{"formula": "Ca₃PBi", "sg": "P-6m2", "xc": "AM05", "theoretical bandgap [eV]": 0.28}
{"formula": "α-Ti", "sg": "P63/mmc", "xc": "GGA-PBEsol", "near-Fermi-level density of states (DOS, window half-width ≈ 0.2 eV) [states/eV per atom]": 1.056}
{"formula": "perovskite BaSnO₃", "xc": "HSE06@PBE", "theoretical bandgap [eV]": 2.00, "measured": "band gap 2.95 eV (cubic perovskite, single crystal, optical transmission)"}
{"formula": "MgCd₂ZnO₄", "sg": "Cm", "case": "pressure: 5 GPa", "xc": "HSE06@PBE", "theoretical bandgap [eV]": 1.88}